r²SCAN run on K3LaCl6 (space group Fm-3m) finished: V/N = 36.9 A^3/atom
PET-OMAD-S (machine-learned potential) run on Cd4SSeTe2 (space group Pm), -2.4% (001) biaxial strain finished: V/N = 29.5 A^3/atom
MACE-MPA-0 (machine-learned potential) run on LiCoF4 (space group P21/c), uniaxially strained by -2% along [100] (remark: not the ground state) finished: V/N = 11.5 A^3/atom [measured: unstrained LiCoF4 (P21/c): volume = 10.65 Å³/atom (diffraction)]
GGA-PBE run on GaAlP2 (space group P3m1) finished: formation energy from the elements = -0.52 eV/atom
GGA-PBE run on PTeSbSe2, sheet, on the lattice of PTeAsSe2 finished: ⟨dNN⟩ = 2.573 Å, height difference Δz between the highest and lowest atoms = 5.992 Å, avg. 1NN shell distance (Sb site) = 2.850 Å
r²SCAN+rVV10 run on GaB2As2P (space group Amm2) finished: V/N = 20.0 A^3/atom
SevenNet-l3i5 (machine-learned potential) run on HfVS4, freestanding sheet, in-plane uniaxial ε = +1.6%, ⊥ shortest lattice translation, other dimensions kept constant finished: strain energy = 1.376 meV atom⁻¹, 2D uniaxial stress σ (positive in tension) = 0.806 N/m
r²SCAN run on Ga3As2Sb (space group Cm) finished: mean distance between the gallium site and the 4 closest atoms = 2.524 Å
r²SCAN run on CdZn3SSe3 (space group R3m), uniaxially strained by -2% along [1-100] finished: electron effective mass m* = 0.13 m_0
GGA-PBEsol run on PdNi (space group P-3m1) finished: total magnetic moment per atom = 0.49 μB per atom
GGA-PBEsol run on Mg14CuCoO16 (space group P4/mmm) finished: largest local spin magnetic moment μ_spin = 2.316 Bohr magnetons
PET-MAD-S 1.6 (machine-learned potential) run on ScInN2 (space group Pmmn) finished: formation energy from the elements = -1.07 eV/atom